According to revPBE, NbSe3 (P21/m) (remark: it relaxed far from the starting structure) has a mean atomic volume of 29.4 Å³ per atom. When it is measured, the volume is 21.39 Å³/atom (diffraction). According to BEEF-vdW, Tl3PS4 (Pnma) has a mean atomic volume of 30.7 Å³ per atom. In the lab, Tl3PS4 (Pnma) shows a volume of 26.53 Å³/atom (diffraction). At the rev-vdW-DF2 level, orthorhombic Ag2SO4 (Fddd) shows a mean atomic volume of 13.9 Å³ per atom. Experimentally, it has a volume of 13.40 Å³/atom (diffraction). At the r2SCAN+rVV10, at 300 K with vibrations level, rock-salt KCl (Fm-3m) shows a mean atomic volume of 31.2 Å³ per atom. Measurements on it find a volume of 30.94 Å³/atom (diffraction).